DFT results

The (100) surface of Y4ZnGa3 (Imm2) (6.0 Å film) was studied in PET-OMAD-S (machine-learned potential), where its γ_surf equals 1.13 J m⁻².
Cu(Pt) in Pt1 Rh7 (Fm-3m) (1 in 4) was studied in r2SCAN meta-GGA, where its near-Fermi-level density of states (DOS, window half-width ≈ 0.4 eV) equals 1.354 states/eV per atom.
Within PET-OMat-S (machine-learned potential), the (010) facet of Ge4 Ni2 Zr3 (C2/m) (4.0 Å film) is found to have a γ_surf of 1.40 J m⁻².
Within DFT (PBEsol), Pt substituting for Ru in L12 NbRu3 (Pm-3m) (1 in 24) is found to have a ΔE_sub of -1.15 eV.
Within DFT (PBEsol), the (100) facet of Al1 Pd5 Zn2 (I4/mmm) (6.0 Å film) is found to have a γ_surf of 1.69 J m⁻².
BaMnCoP2 (I-4m2) was studied in r2SCAN+rVV10, where its near-Fermi-level density of states (DOS, window half-width ≈ 0.2 eV) equals 0.539 states/eV per atom.
Within r2SCAN meta-GGA, Ga1 In3 S2 Te2 (Pm) (remark: doubtful: it includes the strain energy of another functional's geometry) is found to have a formation energy from the elements of -0.50 eV per atom.
Within r2SCAN+D3(BJ)-ATM, V(Si) (q = 0) (site 2 of 2) in C5 Nb1 Si4 (I-4m2) (50-atom cell, from the pure elements) (remark: doubtful: it includes the strain energy of another functional's geometry) is found to have an E_form of 4.05 eV.
Within HSE06 hybrid DFT, the (100) facet of copper germanium selenide (Cu2GeSe3) (Cmc21) (11.7 Å film) is found to have a calculated band gap of 1.37 eV. In experiments on bulk Cu2GeSe3 (monoclinic), the band gap is 0.78 eV.
Within DFT (PBEsol), Mn(Ta) (site 1 of 2) in 6R-tantalum disulfide (R3m) (1 in 8) (remark: doubtful) is found to have an electron spin polarization in an energy window around E_F of 4.06 % and a total spin moment per cell of 3.955 μB.
Within rMS-RPBEl, As2 Be2 Li1 Na1 (P-3m1) is found to have a calculated width of the largest electronic gap close to E_F of 1.602 eV and a calculated energy separation between the highest filled and lowest empty states of 1.602 eV.
MgV2O6 (C2/c) was studied in r2SCAN+D3(BJ), where its calculated width of the largest electronic gap close to E_F equals 3.238 eV and its calculated energy separation between the highest filled and lowest empty states equals 3.238 eV.
Within TM, the (110) facet of zinc metatitanate (ZnTiO3) (P-1) (11.7 Å film) (remark: doubtful: it includes the strain energy of another functional's geometry) is found to have a γ_surf of 1.11 J m⁻².
Within r2SCAN meta-GGA, the (110) surface of Hf5CN4 (I4/mmm) (9.0 Å film) is found to have a near-Fermi-level density of states (DOS, window half-width ≈ 0.2 eV) of 0.240 states/eV per atom.
O(i) (q = 0) in C1 Ge2 (I41/amd) (30-atom cell) was studied in r2SCAN-L, where its near-Fermi-level density of states (DOS, window half-width ≈ 0.4 eV) equals 0.103 states/eV per atom.
Within MS0, Cd(Mn) in Co4 Mn1 Y1 (F-43m) (1 in 4) is found to have a near-Fermi-level density of states (DOS, window half-width ≈ 0.4 eV) of 0.659 states/eV per atom, an electron spin polarization in an energy window around E_F of -46.45 %, a total spin moment per cell of 35.17 μB and a highest spin moment of any atom of 3.957 μB.
The (110) facet of Cu1 Pd2 Ta1 (P4/mmm) (8.0 Å film) was studied in r2SCAN meta-GGA, where its work function Φ equals 4.51 eV.
Ba1 Mg1 O8 S2 (R-3) was studied in DFT-LDA, where its m_h* (harmonic average over directions) equals 2.625 m0.
The (001) facet of cadmium telluride (CdTe) (Pnma) (15.3 Å film) was studied in sX-LDA, where its electron affinity equals 4.25 eV. Experimentally, CdTe (F-43m) has an electron affinity of 4.28 eV.
Fe1 Pt4 (I4/m) was studied in MEAM (force field), where its VRH shear modulus G equals 70.80 GPa, its isotropic Young's modulus in the Voigt–Reuss–Hill (VRH) scheme equals 195.3 GPa, its stiffness matrix element C11 equals 348.9 GPa, its stiffness matrix element C12 equals 217.8 GPa, its stiffness matrix element C13 equals 240.8 GPa and its stiffness matrix element C33 equals 326.2 GPa.
Ge1 Ni2 Si1 (Pmc21) was studied in MACE-MPA-0 (machine-learned potential), where its VRH shear modulus G equals 66.93 GPa, its isotropic Young's modulus in the Voigt–Reuss–Hill (VRH) scheme equals 174.5 GPa, its Poisson's ratio (Hill) equals 0.303, its polycrystalline longitudinal elastic wave velocity v_l equals 5.806 km/s, its transverse sound velocity v_t of the polycrystalline aggregate equals 3.084 km/s and its Θ_D (elastic) equals 437.9 K.
The (10-10) facet of Ag1 Cl3 Sn1 (R-3) (4.1 Å film) was studied in DFT (PBEsol), where its electron affinity equals 3.09 eV.
Within HSE06 hybrid DFT, the (11-20) surface of Ni5Cu (P-6m2) (4.9 Å film) (remark: doubtful: the cells may be in different spin or electronic states, so their differences needn't come from the stated change) is found to have a magnetic moment of 0.74 μB/atom.
Within HISS, Mo1 N2 Zn1 (P63/mmc) is found to have a calculated smallest valence-to-conduction band gap at the same k-point of 2.698 eV and a m_h* (harmonic average over directions) of 0.697 m0.
Within PET-OMat-S (machine-learned potential), Hf2 Si4 Ti3 (P21/c) is found to have a VRH shear modulus G of 101.2 GPa, an isotropic Young's modulus in the Voigt–Reuss–Hill (VRH) scheme of 247.1 GPa and a Poisson's ratio (Hill) of 0.221.
A two-dimensional (2D) nanosheet of Sb2 Se1 Te2 (P2/m) (1 layer) was studied in r2SCAN+D3(BJ), where its electron affinity equals 4.48 eV.
Within r2SCAN+rVV10, the (110) facet of Al2 Sc3 Zn1 (P4/mmm) (7.0 Å film) (remark: doubtful) is found to have a near-Fermi-level density of states (DOS, window half-width ≈ 0.2 eV) of 0.802 states/eV per atom.
Within r2SCAN meta-GGA, the (001) surface of Zr2Ti2C3 (C2/m) (10.5 Å film) is found to have a work function Φ of 3.38 eV.
TaSn3TeS5Se2 (Pm) was studied in r2SCAN+rVV10, where its near-Fermi-level density of states (DOS, window half-width ≈ 0.4 eV) equals 0.207 states/eV per atom and its TaSn3S6Se2–TaSn3Te6Se2 mixing energy (Pm endmembers as reference) equals 23.25 meV per atom.
The (11-20) facet of Br6 Hg2 K1 Na1 (R-3) (14.2 Å film) was studied in DFT-LDA, where its VBM depth below vacuum equals 6.83 eV.
Within vdW-DF2, N8 Sc7 Y1 (P4/mmm) is found to have a calculated energy separation between the highest filled and lowest empty states of 0.134 eV.
Within HSE06 hybrid DFT, Al1 Ga2 Li3 S6 (Cm) is found to have a calculated band gap of 2.44 eV.